Experiment gives ZrSiO4 (I41/amd) a bulk modulus of 225 GPa (zircon). At the r2SCAN0 level, ZrSiO4 (I41/amd) shows a bulk modulus of 241 GPa.
In the lab, CePO4 (P21/c) shows a bulk modulus of 121 GPa (polycrystal). According to HSE06+D3, cerium phosphate (P21/c) has a bulk modulus of 125 GPa.